DFT results

Formula  Symmetry  measured  Functional  Mean atomic volume [Å^3/atom]
Y2SbSe  Pmmn  -  DFT-r2SCAN  26.9
Fe3InSi2  P6/mmm  -  DFT-r2SCAN  14.5
UZr5C6  C2/m  -  DFT-r2SCAN  13.5
Nb3P2  P4/m  -  r2SCAN+rVV10  15.8
BeSiSb2  I-42d  -  DFT-r2SCAN  24.6
wurtzite-stannite Cu2MnSiS4  -  -  DFT-r2SCAN  18.4
Mg3CrN4  Pmn2_1  -  DFT-r2SCAN  12.0
PuIn5  Cmmm  -  DFT-r2SCAN  25.5
Rb2BaBr4  I-42d  -  r2SCAN+rVV10  35.1
MgCd2ZnSe4  I-42m  -  r2SCAN+rVV10  26.2
Cs2ZrSe3  Cmcm  -  DFT-r2SCAN  38.0
Te3Se  C2/m  -  rev-vdW-DF2  29.7
NdCuAl3  I4mm  -  DFT-r2SCAN  18.9
Fe7Ge4  Cmcm  -  DFT-r2SCAN  12.9
Ho3Ni6Ga2  Im-3m  -  DFT-r2SCAN  15.4
HgTeO4  C2/c  -  DFT-HSE06  17.5
La2InSb4  P-4m2  -  r2SCAN+rVV10  30.7
MgCu2 Laves phase  -  volume 14.42 Å³/atom (diffraction)  DFT-r2SCAN  14.0
Nd3AgSiSe7  P6_3  -  DFT-r2SCAN  25.1
CuMg2AlSe4  I-4  -  DFT-r2SCAN  23.8
CrCo6Ga5  P-3m1  -  DFT-r2SCAN  11.6
Cu2Al2Te3Se  C2  -  DFT-r2SCAN  25.9
Cu2InBS4  I-4  -  DFT-r2SCAN  17.4
Co2AlSi  Fm-3m  -  DFT-r2SCAN  10.8